Computed values

We ran PW91 on hexagonal C2SiTi (space group P63mc) and found that its calculated band gap E_g is 1.19 eV.
When ilmenite MgO3Ti is calculated with DFT-PBE (remark: doubtful), the hole effective mass (harmonic mean over directions) is 2.181 mₑ.
We ran DFT-PBE on Pb2SnTiO6 (space group P4mm) (remark: doubtful: it includes the strain energy of another functional's geometry) and found that its E_form is -1.80 eV per atom.
When cubic AgCl6CsKLa (space group F-43m) is calculated with optB88-vdW, the calculated minimum direct energy gap is 3.530 eV.
We ran PET-MAD-S 1.6 (machine-learned potential) on gamma-BrCu (+0.8% uniaxial strain parallel to [110]) and found that its cell volume per atom is 22.5 Å³/atom. Measurements on unstrained BrCu (F-43m) find a volume of 23.03 Å³/atom (diffraction).
When Ge3N4 (space group I-43d) (-1.5% biaxial strain in the (110) plane) is calculated with DFT-PBE, the effective mass of electrons is 0.21 mₑ.
When CoPt2PdSi4 (space group Pm) (-1% biaxial strain in the (100) plane) is calculated with DFT-PBE, the calculated band gap E_g is 0.00 eV.
We ran DFT-PBEsol on YSc3AlInN6 (space group Pmm2) and found that its calculated band gap E_g is 0.74 eV.
When trigonal AlN6Sc3Y2 (space group P3m1) (biaxially strained by +0.5% in the (0001) plane) is calculated with DFT (LDA), the strain component in the direction normal to (0001) is -0.249 %.
When orthorhombic Cd4SSeTe2 (space group Pmm2) is calculated with PET-MAD-S 1.6 (machine-learned potential) (remark: without LO-TO splitting), the maximum zone-center phonon frequency (no LO-TO splitting) is 194 cm⁻¹.
When TaAl (space group P4/mmm) (-1% uniaxial strain along [001]) is calculated with DFT-PBEsol, the calculated band gap E_g is 0.00 eV. As measured, unstrained TaAl (phase not stated) has a band gap of 0 eV (metallic, no gap).
When tetragonal N2TiZr (space group P4/mmm) (biaxially strained by +0.75% in the (100) plane) is calculated with DFT-PBE, the mean density of states in a window of roughly ±0.2 eV centred on E_F is 0.436 states/eV per atom, the average v_F is 7.027 10⁵ m/s, the elastic strain energy is 1.882 meV atom⁻¹ and the average in-plane stress (tensile positive) is 3.818 GPa.